Computed values

When Nb is calculated with GGA-PBE, the mean atomic volume is 18.2 Å³/atom. Measurements on it find a volume of 17.98 Å³/atom (diffraction).

When IrCu (space group P-6m2) is calculated with PET-OMat-S (machine-learned potential), the lowest optical-branch frequency at the BZ center (negative for an imaginary mode) is 95.07 cm⁻¹.

When orthorhombic AlB₃N₄ (space group #44) (at 2 GPa) is calculated with PET-OMAD-S+D3(BJ) (machine-learned potential), the mean atomic volume is 9.0 Å³/atom.

When rhombohedral ScAuH₂F₂ (space group #160) (at 3 GPa) is calculated with PBE+D3(BJ), the mean atomic volume is 12.5 Å³/atom.

We ran PBE+D3(BJ) on trigonal Bi₃Te₂Se (space group #164) (on the lattice of Bi3Te2S) and found that its arithmetic mean of the Voigt and Reuss shear moduli is 26.53 GPa, its E_Hill is 67.35 GPa, its elastic constant C11 is 88.26 GPa, its elastic constant C12 is 25.84 GPa, its elastic constant C13 is 37.21 GPa and its elastic constant C33 is 62.93 GPa.

When orthorhombic Cr₃TlB₄ (space group #47) is calculated with r²SCAN, the magnetic moment is 0.85 μ_B/atom.

When rhombohedral ordered Ta₀.₂Nb₀.₈N (space group #166) is calculated with PET-OMAD-S (machine-learned potential), the mean atomic volume is 10.5 Å³/atom.

We ran LDA on trigonal MgZn₅Se₆ (space group #156) (+1.6% biaxial strain in the (10-10) plane) and found that its mean atomic volume is 22.7 Å³/atom.

We ran LDA on a two-dimensional structure of ordered GeS₀.₅Se₀.₅ and found that its electron affinity χ is 3.55 eV.

We ran GGA-PBEsol on orthorhombic RuCo₂PtAl₄ (space group #65) (-0.5% biaxial strain in the (001) plane) and found that its DOS within ~0.2 eV of EF is 0.349 states/eV per atom, its E_strained − E_unstrained is 0.557 meV per atom and its average in-plane normal stress (+ tensile, − compressive) is -1.561 GPa.

We ran WC on hexagonal MgHfSi (space group #194) and found that its mean atomic volume is 17.6 Å³/atom.

We ran PET-OMat-S (machine-learned potential) on hexagonal SnC (space group #186) and found that its elastic constant C44 is 79.32 GPa.

We ran SevenNet-l3i5 (machine-learned potential) on tetragonal Pb₂TiNbO₆ (space group #123) and found that its lowest optical-branch frequency at the BZ center (negative for an imaginary mode) is -39.21 cm⁻¹.

When tetragonal ordered W₀.₅Mo₀.₅O₃ (space group #103) is calculated with SevenNet-0 (machine-learned potential), the lowest optical-branch frequency at the BZ center (negative for an imaginary mode) is -59.41 cm⁻¹.

We ran GGA-PBE on orthorhombic NiGe (space group Pnma) (+2% biaxial strain in the (001) plane, other dimensions held) and found that its DOS within ~0.2 eV of EF is 0.316 states/eV per atom and its average in-plane normal stress (+ tensile, − compressive) is 5.820 GPa.

We ran PBE+D3(BJ) on a sheet of InGaSe2 (remark: without LO-TO splitting) and found that its highest Γ-point phonon frequency is 273 cm⁻¹.